Formula  Symmetry  Case  Theory  Mean atomic volume [Å3/atom]  lab value
SnBeAs₂  Pna2₁, orthorhombic  -  r2SCAN  22.3  -
Mo₇VGe₄Si₁₂  P4/mmm, tetragonal  -  r2SCAN  13.7  -
NaLi5MgTe4  C2/c  -  optB86b-vdW  26.4  -
AlPt₁₄Ge  P4/mmm, tetragonal  -  r2SCAN  15.2  -
Sc4Hf3N8  I4/mmm  -  r2SCAN  12.1  -
Ga₂Ru₅Hf₂  P3̄m1, trigonal  -  r2SCAN  15.1  -
MgLiOF  P4/mmm, tetragonal  -  r2SCAN  8.8  -
BaB₄O₇  Pnma, orthorhombic  -  r2SCAN  8.9  -
TiGa₂Li₂GeO₈  P222₁, orthorhombic  -  r2SCAN  9.8  -
Tl2MgRh3O8  P63/mmc  -  r2SCAN  14.1  -
InMgAgSe₃  Cm, monoclinic  -  r2SCAN+rVV10  27.1  -
Ni₃La₄O₉  Cmc2₁, orthorhombic  -  r2SCAN+U  13.5  -
MoZnTeO₆  P2₁2₁2, orthorhombic  -  r2SCAN+rVV10  12.9  volume 13.16 Å³/atom (293 K, diffraction)
RhY₃C₄  Immm, orthorhombic  -  r2SCAN+rVV10  13.8  -
Cu₄BaNaKO₈  Fmm2, orthorhombic  -  r2SCAN+U  14.6  -
La4Pd2ThTe8  C2  -  r2SCAN+rVV10  30.9  -
SnThLiP₃  P3̄m1, trigonal  -  r2SCAN+rVV10  24.5  -
Lu₄C₃  I4̄3d, cubic  -  r2SCAN+rVV10  15.4  -
Ag₃Cs₉As₂I₆  R3̄m, rhombohedral  -  r2SCAN+rVV10  41.9  -
V2W8Mo2O35  P1  -  r2SCAN+rVV10  13.1  -
Sn₂Ta₇NaC₆  R3m, rhombohedral  -  r2SCAN  13.8  -
Zr8Ge8Sb3AsTe4  Cmm2  -  r2SCAN  21.2  -
TlAg₂Pd₂₄Ca₅  Cmmm, orthorhombic  -  r2SCAN  16.6  -
HfCu₂O₃  Cm, monoclinic  -  HSE06  13.6  -
PtZn₂₉Te₂₄S₆  C2, monoclinic  without spin polarization  HSEsol  25.9  -
Re₃N  P6₃/mmc, hexagonal  -  r2SCAN  12.2  -
KCo2Sb2  I4/mmm  -  r2SCAN+rVV10  23.4  -
VBiO₅  C2/c, monoclinic  -  r2SCAN  15.7  -
InCdBaLiSe₄  I4̄, tetragonal  -  r2SCAN  28.2  -
Ga20Nb4PO39N  P1  -  r2SCAN  11.2  -
B₂TeO₆  P2₁/c, monoclinic  -  r2SCAN+D4  10.6  -
CoZr₄As₆O₂₄  P1̄, triclinic  -  r2SCAN+U  15.5  -